Simulation summary

orthorhombic Ca$_5$Pt$_2$Ge$_2$ in Cmce / HSE / theoretical energy band gap: 0.0 eV
Ni3Pt4 in R3, (0001) surface / r²SCAN (remark: on the first side of (0001), C next to Ni, H to Ni and Pt) / r2SCAN CH$_4$(g) dissociative chemisorption barrier: 0.82 eV / r2SCAN CH$_4$* dissociation barrier: 0.91 eV / r2SCAN TS energy for CH$_4$ dissociation relative to the gas-phase molecule and clean surface: 0.82 eV / r²SCAN co-adsorption energy of adjacent CH$_4$ fragments: 0.60 eV
hexagonal Mg$_2$Fe$_3$Ni$_9$P$_7$ in P$\bar{6}$ / r²SCAN / bulk elastic modulus: 148 GPa
orthorhombic perovskite ScAlO$_3$ / SCAN / volume: 9 Å3/atom [experiment: volume 9.30 Å³/atom (293 K, diffraction)]
rhombohedral Li$_3$Ta$_8$Ir$_8$Ga$_3$Sn$_5$ in R3m / r²SCAN / bulk elastic modulus: 195 GPa
LiCdZnGaO4 in Pc / r²SCAN / formation energy per atom: -1.8 eV atom⁻¹
trigonal Ti$_5$Al$_3$N$_3$ in P3m1, compare: mixture / PBEsol against the same mixture relaxed again / ΔE vs. competing-phase mixture (PBEsol): 52 meV/atom
trigonal Cs$_8$Sn$_7$PoI$_8$O$_{48}$ in P312 / r2SCANh / theoretical SOC-corrected band gap: 2.98 eV / D$_{calc}$: 4.84 g/cc / decomposition energy (negative if stable): 55 meV/atom
hexagonal CsLuAu$_2$Sb$_2$ in P6$_3$/mmc / GGA-PBEsol / net magnetic moment μ: 0.0 μB/atom
trigonal HfTaAuN in P$\bar{3}$m1 / r²SCAN / theoretical energy band gap: 0.0 eV
monoclinic BaTi$_5$O$_{11}$(12$\bar{1}$) surface in P2$_1$/c / r²SCAN / surface energy σ: 1.0 J/m²
tetragonal TaRh$_3$Al$_2$(001) surface in P4/mmm / r²SCAN / surface energy σ: 2.7 J/m²
tetragonal CuAl$_2$Se$_4$ in I$\bar{4}$2m / r²SCAN / D$_{calc}$: 4.40 g/cc / decomposition energy (negative if stable): 40 meV/atom / cohesive energy: 3.78 eV atom⁻¹ / electronic density of states at the Fermi level N(E$_F$): 0.59 per eV per atom
tetragonal Zr$_2$O$_3$Se in P4/nmm / r2SCAN+rVV10 / shear modulus of elasticity: 62 GPa / elastic modulus (E): 150 GPa
triclinic Rb$_5$NaAl$_3$O$_3$(BO$_3$)$_3$ in P1 / HSE / theoretical energy band gap: 4.8 eV
CsYCdSe3 in Cmcm, (110) surface / r2SCAN+rVV10 / surface energy σ: 0.5 J/m²